DFT results

## Hg$_2$K$_2$AsSb (space group P-6m2)
DFT-PBE results
volume: 34.5 Å^3/atom

## Cd$_2$STe (space group P3m1), ordering with P3m1 symmetry, 38% of pairs unlike
PBE+D3(BJ) results
volume: 29.2 Å^3/atom

## Cd$_4$CsAs$_3$ (space group R-3m)
DFT-r2SCAN results
volume: 28.3 Å^3/atom
experiment: Cd4CsAs3 (P4/mmm): volume = 27.29 Å³/atom (200 K, diffraction)

## Fe$_2$VTi (space group P4/mmm)
DFT-PBEsol results
volume: 11.9 Å^3/atom

## Ga$_3$ScO$_6$ (space group R3)
GFN1-xTB (tight binding) results
volume: 10.1 Å^3/atom

## YW6P4Cl4 (space group P-1), -0.8% uniaxial strain along [010]
DFT-PBE results
volume: 18.7 Å^3/atom

## corundum-type Ti2O3 (space group R-3c), +0.5% biaxial strain in the (10-10) plane
DFT-PBEsol results
volume: 10.2 Å^3/atom
experiment: unstrained Ti2O3 (R-3c): volume = 10.44 Å³/atom (diffraction)

## body-centered tetragonal indium
DFT-PBEsol results
volume: 25.3 Å^3/atom
experiment: volume = 26.02 Å³/atom (diffraction)

## SiGe (space group P3m1), +0.75% uniaxial strain parallel to [0001]
Tersoff (force field) results
volume: 21.4 Å^3/atom

## ScMgSe$_2$I (space group I-4m2)
PET-OMAD-S (machine-learned potential) results
volume: 28.8 Å^3/atom

## iron digermanide (space group Fmmm), ε$_{biax}$ = -2% in the (001) plane
CHGNet 0.3.0 (machine-learned potential) results
volume: 14.3 Å^3/atom

## SnGe$_2$Si$_3$N$_8$ (space group Pm), -1% uniaxial strain parallel to [010]
DFT-PBE results
volume: 12.1 Å^3/atom

## GaIn2As3 (space group P3m1)
DFT-r2SCAN results
volume: 26.6 Å^3/atom

## CrTeO6 (space group P4mm), at 5 GPa
DFT-PBEsol results
volume: 12.5 Å^3/atom

## Ru$_3$NbO$_8$ (space group Cmmm), -4.5% uniaxial strain parallel to [100]
DFT-PBE results
volume: 10.8 Å^3/atom

## InAl2P3 (space group I-4m2)
DFT-PBEsol results
volume: 22.0 Å^3/atom